Calculations on trigonal BaBeS2 (P3m1) with r2SCAN yield a calculated VBM–CBM gap of 1.60 eV.

With HSE06@PBE, we obtain for NaBe2BO3F2 (R32) (at 5 GPa) a calculated minimum direct band gap of 8.927 eV.

Calculations on orthorhombic CoAu2Ag (Pmm2) (+1.5% (001) biaxial strain) with PBE yield a volume of 16.6 Å^3/atom.

With PBEsol, we obtain for MnVO2S2 (Pm) (at 4 GPa) a net spin moment of 0.38 Bohr magnetons per atom.

With MACE-MPA-0+D3(BJ) (machine-learned potential), we obtain for monoclinic InLiP2O6 (C2) a volume of 12.4 Å^3/atom.

With revPBE, we obtain for a sheet of WS2 (+0.75% biaxial strain in its plane) a CBM depth below vacuum of 3.89 eV.

With PBEsol, we obtain for monoclinic In3Ag5O4 (Cm) a cell length a of 6.473 Å, a b-axis length of 6.672 Å, a c of 10.36 Å, a mass per unit volume of 7.083 g cm⁻³, a mean NN distance of 2.086 Å and a conventional unit-cell parameter β of 96.63 deg.

With PBEsol, we obtain for tetragonal NiIn3 (P4/mmm) (remark: doubtful: it includes the strain energy of another functional's geometry) an E_f of 0.00 eV per atom.

In the lab, InN (F-43m) shows a highest zone-centre phonon of 457 cm⁻¹ (film, Raman scattering). Calculations on InN with PET-OMat-S (machine-learned potential) (remark: without LO-TO splitting) yield a highest Γ-point phonon frequency of 537 1/cm.

With PBEsol, we obtain for rhombohedral Sn4Si (R-3m) a C44 of 23.29 GPa, a VRH Poisson's ratio of 0.281, a Vickers hardness (empirical model) of 3.649 GPa, a longitudinal sound speed in the polycrystalline material of 3.880 km s⁻¹, a speed of sound (shear waves, polycrystal) of 2.140 km s⁻¹ and a Debye temperature from elastic wave velocities of 224.4 K.

With vdW-DF-cx, we obtain for orthorhombic NiCuZn2 (Pmmm) ((010) in-plane biaxial strain of +2.4%, no out-of-plane cell relaxation) a D(E) averaged from about 0.2 eV below to about 0.2 eV above EF of 0.402 states/eV per atom, a ⟨vF⟩ of 6.732 10⁵ m/s, a strain energy of 12.42 meV/atom and a mean in-plane stress σ∥ (positive = tensile) of 6.483 GPa.

Calculations on hexagonal RuIr (P-6m2) (-3% (0001) biaxial strain) with rev-vdW-DF2 yield a volume of 13.3 Å^3/atom.

In the lab, CaFeSi2O6 (C2/c) shows a = 9.845, b = 9.029, c = 5.245 Å (single crystal, 298 K, single-crystal X-ray diffraction, on the paper's own axes). In the lab, unstrained CaFeSi2O6 (hedenbergite, monoclinic, C2/c) shows a density of 3.62 g/cm³. Calculations on monoclinic CaFeSi2O6 (C2/c) (-2.25% uniaxial strain parallel to [001]) with r2SCAN yield a cell length a of 9.881 Å, a b-axis length of 9.043 Å, a c of 5.086 Å, a mass per unit volume of 3.720 g cm⁻³, a mean NN distance of 1.733 Å and a shortest Si–neighbor distance in the first coordination shell of 1.591 Å.

With PBE+D3(BJ), we obtain for Mg2ZnCl6 (C2/m) an E_f of -1.72 eV per atom.

Calculations on rhombohedral Sc2BiAlO6 (R3) with SevenNet-l3i5 (machine-learned potential) (remark: without LO-TO splitting) yield a highest Γ-point phonon frequency of 646 1/cm.

Calculations on trigonal HfZrNbN3 (P3m1) (+3.6% (10-10) biaxial strain) with PET-MAD-S 1.6 (machine-learned potential) yield a volume of 12.0 Å^3/atom.